First-principles data

| crystal | space group | case | observed | theory | remark | top zone-centre optical mode [cm-1] |
|---|---|---|---|---|---|---|
| HfZrGe2O8 | C222 | - | - | CHGNet 0.3.0 (machine-learned potential) | without LO-TO splitting | 818 |
| Pb3Si | P-4m2 | - | - | SevenNet-0 (machine-learned potential) | doubtful: it relaxed to a cell whose proportions differ from the given one's by over 8%; without LO-TO splitting | 223 |
| ordered In0.5Al0.5Sb | #156 | -1.2% (0001) biaxial strain | - | SevenNet-0 (machine-learned potential) | without LO-TO splitting | 278 |
| ordered Ta0.75Nb0.25Ir2 | #156 | - | - | PET-OMat-S (machine-learned potential) | without LO-TO splitting | 283 |
| ZnTlInO4 | #160 | - | - | DFT-PBE | without LO-TO splitting | 550 |
| α-quartz silica | - | uniaxial ε_[0001] = +2%, ε⊥ = 0 | unstrained SiO2 (P3221): highest zone-centre phonon = 1157 cm⁻¹ (1.5 K, infrared reflectivity fit) | DFT-PBEsol | without LO-TO splitting | 1146 |
| WS2 | - | sheet | - | GFN1-xTB (tight binding) | without LO-TO splitting | 450 |
| BiSbSTe2 | #160 | - | - | DFT (LDA) | without LO-TO splitting | 199 |
| calcium disulfide | #139 | - | - | DFT-PBE | without LO-TO splitting | 463 |
| As2Te2ClI | #156 | - | - | PET-OMAD-S+D3(BJ) (machine-learned potential) | without LO-TO splitting | 237 |
| rock-salt TiC | Fm-3m | -1% uniaxial strain along [001] | - | MACE-MPA-0 (machine-learned potential) | without LO-TO splitting | 487 |
| Pb2HfRuO6 | #12 | - | - | SevenNet-l3i5 (machine-learned potential) | without LO-TO splitting | 787 |
| indium monotelluride | - | atomically thin sheet | - | DFT (LDA) | without LO-TO splitting | 210 |
| Mo2P3F3 | #65 | - | - | DFT-PBE | without LO-TO splitting | 510 |
| La2TiGaO6 | #148 | - | - | SevenNet-l3i5 (machine-learned potential) | without LO-TO splitting | 648 |
| CuAl | #221 | - | - | EAM (force field) | without LO-TO splitting | 240 |
| STO | #194 | - | SrTiO3 (cubic perovskite, Pm-3m): highest zone-centre phonon = 544 cm⁻¹ (single crystal, 300 K, infrared ellipsometry) | PET-OMat-S (machine-learned potential) | without LO-TO splitting | 829 |
| 2H-copper indium oxide | - | - | CuInO2 (3-layer polytype, R-3m): highest zone-centre phonon = 678 cm⁻¹ (powder, Raman) | DFT-PBEsol | without LO-TO splitting | 704 |
| fluorite-type CoSi2 | Fm-3m | - | - | DFT-PBE | without LO-TO splitting | 332 |
| Ge2SeTe | P4/mmm | at 1.5 GPa | - | AM05 | without LO-TO splitting | 110 |
| TiRuIrAl | P4mm | +1.5% uniaxial strain along [001] | - | DFT-PBEsol | without LO-TO splitting | 405 |
| B2 ScRu | #221 | external pressure of 12 GPa | - | DFT-PBEsol | without LO-TO splitting | 247 |
| matlockite (PbFCl) | P4/nmm | -2.25% biaxial strain in the (001) plane | - | DFT (LDA) | without LO-TO splitting | 311 |
| ScTeCl | - | atomically thin sheet, uniaxial strain of +3.6% in the sheet plane, transverse to the shortest primitive vector | - | DFT-r2SCAN | without LO-TO splitting | 452 |
| half-Heusler TiCoAs | F-43m | - | - | r2SCAN+rVV10 | without LO-TO splitting | 296 |
| MgCdZn2S4 | #156 | - | - | DFT-PBE | without LO-TO splitting | 367 |
| Sr2SnMnO6 | P4/mmm | - | - | PET-OMat-S (machine-learned potential) | not the ground state; without LO-TO splitting | 742 |
| NbSi3C4 | #156 | - | - | GFN1-xTB (tight binding) | without LO-TO splitting | 814 |
| SnPBr | P3m1 | on the lattice of SnAsBr | - | DFT (LDA) | without LO-TO splitting | 296 |
| NiZnTi2O6 | #146 | - | - | rigid-ion Morse (force field) | without LO-TO splitting | 801 |
| rock-salt lead(II) sulfide | - | - | highest zone-centre phonon = 65 cm⁻¹ (at 300 K) | optB86b-vdW | without LO-TO splitting | 73 |
| CdZnSSe | R3m | - | - | MACE-MPA-0+D3(BJ) (machine-learned potential) | without LO-TO splitting | 293 |